DFT results

| Formula | Symmetry | System | experiment | Functional | Remark | Result |
|---|---|---|---|---|---|---|
| In5GaP4As2 | No. 115 | sulfur-for-phosphorus substitution (SP) (next to 4 In), substituted fraction x = 1/8 | - | DFT-r2SCAN | - | unit cell dimension a 4.191 Å; lattice parameter c 17.75 Å; mean dopant–neighbour distance over the 4 closest atoms 2.639 Å; lattice volume change on a per-atom basis 1.278 % |
| MgNbPd6 | No. 123 | scandium-for-niobium substitution (ScNb), substituted fraction x = 1/4 | - | DFT-r2SCAN | - | unit cell dimension a 3.946 Å; lattice parameter c 7.846 Å; mean dopant–neighbour distance over the 12 closest atoms 2.795 Å; lattice volume change on a per-atom basis 0.351 % |
| TiWMoAl9 | No. 42 | - | - | DFT-r2SCAN | - | unit cell dimension a 5.360 Å; b-axis length 8.355 Å; lattice parameter c 16.11 Å |
| MnAl | - | thin film exposing the (100) face, with a thickness of about 8 Å, orientation given in the ordered crystal's own axes | - | DFT-PBEsol | - | unit cell dimension a 2.731 Å; b-axis length 4.376 Å; average nearest-neighbor distance ⟨dNN⟩ 2.565 Å; distance between the outermost atomic planes 6.662 Å |
| Ta2WAlC2 | No. 156 | hafnium-for-tantalum substitution (HfTa) (site 3 of 4), substituted fraction x = 1/16 | - | DFT-r2SCAN | - | unit cell dimension a 3.081 Å; lattice parameter c 19.00 Å; mean dopant–neighbour distance over the 3 closest atoms 2.228 Å; lattice volume change on a per-atom basis 0.503 % |
| orthorhombic BeSiN2 | No. 33 | tin-for-beryllium substitution (SnBe), substituted fraction x = 1/8 | - | DFT-HSE06 | - | unit cell dimension a 5.065 Å; b-axis length 5.820 Å; lattice parameter c 4.779 Å; mean dopant–neighbour distance over the 4 closest atoms 2.160 Å; lattice volume change on a per-atom basis 6.307 % |
| FeCo3Ni2 | C2/m | - | - | DFT-PBEsol | - | unit cell dimension a 10.74 Å; b-axis length 2.455 Å; lattice parameter c 4.931 Å; density ρ 9.193 g/cc; average nearest-neighbor distance ⟨dNN⟩ 2.447 Å; β (conventional cell) 103.5 ° |
| Sc4RuIr3 | No. 139 | niobium-for-scandium substitution (NbSc), substituted fraction x = 1/16 | - | DFT-r2SCAN | - | unit cell dimension a 4.526 Å; lattice parameter c 12.85 Å; mean dopant–neighbour distance over the 8 closest atoms 2.723 Å; lattice volume change on a per-atom basis 0.064 % |
| HfPd9Bi2 | P4/mmm | - | - | DFT-r2SCAN | - | unit cell dimension a 4.053 Å; lattice parameter c 12.25 Å |
| Ta2Co | No. 140 | - | a = 6.116, c = 4.969 Å (diffraction) | DFT-r2SCAN | - | unit cell dimension a 6.080 Å; lattice parameter c 4.965 Å |
| In4AsSb3 | P-1 | - | - | DFT-PBEsol | - | unit cell dimension a 4.138 Å; b-axis length 7.284 Å; lattice parameter c 7.372 Å |
| antiperovskite Co3SnC | Pm-3m | Si substituting for C, 1 in 7 | - | DFT-PBEsol | - | unit cell dimension a 3.847 Å; mean dopant–neighbour distance over the 6 closest atoms 2.220 Å; lattice volume change on a per-atom basis 4.219 % |
| Nb3MoRu2 | No. 123 | - | - | DFT-r2SCAN | - | unit cell dimension a 3.188 Å; lattice parameter c 9.505 Å |
| ZrCuSiP | No. 129 | - | a = 3.567, c = 9.447 Å | DFT-r2SCAN | - | unit cell dimension a 3.577 Å; lattice parameter c 9.511 Å |
| Hf3Cu4Si4 | No. 12 | - | - | DFT-r2SCAN | - | unit cell dimension a 7.435 Å; b-axis length 12.94 Å; lattice parameter c 3.895 Å |
| MgCoGe | No. 129 | rhodium-for-cobalt substitution (RhCo), substituted fraction x = 1/8 | - | DFT-r2SCAN | - | unit cell dimension a 3.883 Å; lattice parameter c 6.126 Å; mean dopant–neighbour distance over the 4 closest atoms 2.451 Å; lattice volume change on a per-atom basis 1.573 % |
| NaAg3HfS4 | No. 215 | magnesium-for-sodium substitution (MgNa), substituted fraction x = 1/4 | - | DFT-r2SCAN | - | unit cell dimension a 6.072 Å; mean dopant–neighbour distance over the 4 closest atoms 2.588 Å; lattice volume change on a per-atom basis -1.687 % |
| C15 NbCo2 | Fd-3m | Mo substituting for Nb, 1 in 8 | - | DFT-r2SCAN | - | unit cell dimension a 6.658 Å; mean dopant–neighbour distance over the 16 closest atoms 2.769 Å; lattice volume change on a per-atom basis -0.558 % |
| NaFeS2O8 | C2/m | Co substituting for Fe, 1 in 4 | - | DFT-r2SCAN | not the ground state | unit cell dimension a 8.001 Å; b-axis length 5.199 Å; lattice parameter c 7.067 Å; mean dopant–neighbour distance over the 6 closest atoms 1.992 Å; lattice volume change on a per-atom basis -0.502 % |
| SrCo2PAs | No. 107 | - | - | DFT-PBEsol | - | unit cell dimension a 3.779 Å; lattice parameter c 11.64 Å |
| Zr3CuAl3Ge2 | No. 189 | silicon-for-germanium substitution (SiGe), substituted fraction x = 1/6 | - | DFT-r2SCAN | - | unit cell dimension a 6.795 Å; lattice parameter c 3.818 Å; mean dopant–neighbour distance over the 9 closest atoms 2.739 Å; lattice volume change on a per-atom basis -0.420 % |
| Pu | No. 70 | - | density 17.2 g/cm³ (γ) | DFT-r2SCAN | - | unit cell dimension a 3.614 Å; b-axis length 5.574 Å; lattice parameter c 6.863 Å; density ρ 23.45 g/cc; average nearest-neighbor distance ⟨dNN⟩ 2.388 Å; smallest interatomic separation 2.388 Å |
| Fe2Zr3Si4 | C2/m | Ti substituting for Zr (13-fold site), 1 in 9 | - | DFT-r2SCAN | - | unit cell dimension a 9.832 Å; b-axis length 3.903 Å; lattice parameter c 7.496 Å; mean dopant–neighbour distance over the 13 closest atoms 2.817 Å; lattice volume change on a per-atom basis -1.343 % |
| AgCuIn4 | Fmmm | - | - | DFT-r2SCAN | - | unit cell dimension a 9.436 Å; b-axis length 9.557 Å; lattice parameter c 11.27 Å |